α-Sn (Fd-3m) by PBE => polycrystalline Poisson's ratio ν (Hill average) 0.261, estimated Vickers hardness (empirical correlation) 3.070 GPa, aggregate compressional wave velocity V_P 3.429 km s⁻¹, polycrystalline transverse sound velocity 1.950 km s⁻¹, Debye characteristic temperature from elastic data 193.9 K [experimental value: Debye temperature = 210 K (gray); Sn (I41/amd): Knoop hardness = 7.1 kgf/mm² (100 g load, mechanically polished), longitudinal speed of sound = 3380 m/s, or 3.38 km/s (293 K), transverse speed of sound = 1.7 km/s (isotropic); Sn (tetragonal, I41/amd): Poisson's ratio = 0.33 (298 K)]
ZrH2 (I41/amd) by PBE => calculated density 4.222 g/cm^3, mean nearest-neighbor separation 1.975 Å, unit-cell edge length a 3.719 Å, unit-cell parameter c 10.61 Å, ⟨d_NN⟩ (H site, 3-fold coordination) 1.979 Å [experimental value: ZrH2 (I4/mmm): density = 5.6 g/cm³ (298 K)]
rock-salt NbN by PBEsol => near-Fermi-level density of states (DOS, window half-width ≈ 0.2 eV) 0.462 states/eV per atom, mean Fermi speed 8.419 10⁵ m/s
SnSiS2Se2, sheet, +1.2% biaxial strain in its plane by PBEsol+SOC => theoretical direct band gap 0.613 eV
LiZn (R-3m), at 3 GPa by PBEsol => average volume per atom 13.5 Å³ per atom [experimental value: LiZn (Fd-3m) at ambient pressure: volume = 15.14 Å³/atom (diffraction)]
In5N4As (R3m) by vdW-DF-cx => theoretical VBM–CBM gap 0.00 eV
Ca3LaCr2O8 (Amm2) by PBE+U => unit-cell edge length a 5.382 Å, unit cell dimension b 5.382 Å, unit-cell parameter c 12.19 Å
B1 InN by TPSS => near-Fermi-level density of states (DOS, window half-width ≈ 0.2 eV) 0.012 states/eV per atom
In4Ga2P5As (Pm), +2% biaxial strain in the (100) plane, other dimensions held by HSE06@PBE => theoretical VBM–CBM gap 0.78 eV
Ni3Sn2Bi2 (C2/m), -1% biaxial strain in the (010) plane by PBEsol => distance from Bi to its farthest first-shell neighbor 2.774 Å, perpendicular strain ε_⊥ along the (010) normal 1.035 %
In2AlSb3 (P3m1) by SevenNet-l3i5+D3(BJ) (machine-learned potential) => Hill-averaged shear modulus G_H 13.18 GPa, VRH Young's modulus 35.99 GPa, elastic tensor component C11 64.80 GPa, elastic tensor component C12 36.26 GPa, elastic tensor component C13 32.41 GPa, elastic tensor component C33 67.14 GPa
AuAlPI (R3m) by PBE+D3(BJ) => calculated density 7.447 g/cm^3, mean nearest-neighbor separation 2.631 Å, unit-cell edge length a 3.867 Å, unit-cell parameter c 19.72 Å, ⟨d_NN⟩ (I site, 3-fold coordination) 3.025 Å